* AgGe2P3 [Cm]: HSEsol (remark: doubtful) theoretical electronic band gap 0.29 eV
* PbO [Pnma], at 2 GPa: GLLB-SC theoretical electronic band gap 3.15 eV; vs measured: PbO (litharge (α, tetragonal), P4/nmm) at ambient pressure: band gap 1.9 eV
* ZrCo2In [Immm]: HSE theoretical electronic band gap 0.00 eV
* Mg4CuTl [I422]: LDA theoretical electronic band gap 0.00 eV
* NbVF6 [I4/mmm]: HSE (remark: doubtful) theoretical electronic band gap 2.21 eV
* AgCuAl2S4 [I-42m]: PBEsol+D3(BJ) theoretical electronic band gap 1.37 eV
* Sc2ZnAl [P4/mmm], +1% biaxial strain in the (110) plane: HSE theoretical electronic band gap 0.00 eV
* Cu3AsS4 [P-43m], +2.4% biaxial strain in the (001) plane, other dimensions held: HSE (remark: doubtful) theoretical electronic band gap 0.36 eV; vs measured: unstrained Cu3AsS4 (phase not stated): band gap 1.24 eV (298 K)
* Na2SrSnBr6 [R3]: TPSSh theoretical electronic band gap 4.22 eV
* chalcopyrite ZnSnSb2, +0.75% biaxial strain in the (110) plane: HISS theoretical electronic band gap 0.78 eV; vs measured: unstrained ZnSnSb2 (I-42d): band gap 0.4 eV
* Li2CuBiS4 [I-42m]: LDA theoretical electronic band gap 0.00 eV
* RhGeO4 [Cmmm], -1% uniaxial strain along [010]: r²SCAN theoretical electronic band gap 0.00 eV
* ordered SrRu2SiAs0.5P0.5 [Amm2]: r2SCAN+D3(BJ) theoretical electronic band gap 0.00 eV
* MoN2 [P-6m2], +2.25% biaxial strain in the (0001) plane: GGA-PBEsol theoretical electronic band gap 0.81 eV
* TiSi2C3 [P3m1]: HSE theoretical electronic band gap 1.56 eV
* HfWTi2Si4 [Pm], on the lattice of HfZrTi2Si4: HSE theoretical electronic band gap 0.00 eV
* PtZn5 [P2/m]: r²SCAN theoretical electronic band gap 0.00 eV
* TlBiF4 [P4/mmm]: HSE theoretical electronic band gap 4.75 eV
* TeS2 [P-3m1]: HSE06+D3 theoretical electronic band gap 0.72 eV
* LaCoNiAs2 [I-4m2], -3% uniaxial strain along [001]: r²SCAN (remark: doubtful: it relaxed to a cell whose proportions differ from the given one's by over 8%) theoretical electronic band gap 0.00 eV
* SrIr2In2 [I4/mmm]: HSE theoretical electronic band gap 0.00 eV
* GeSi5 [P3m1], -2.25% biaxial strain in the (0001) plane: GFN1-xTB (tight binding) theoretical electronic band gap 0.26 eV
* CsLiCdO2 [C2/m]: GGA-PBEsol theoretical electronic band gap 1.58 eV
* TiRh7 [Fm-3m], +3% biaxial strain in the (001) plane: HSE theoretical electronic band gap 0.00 eV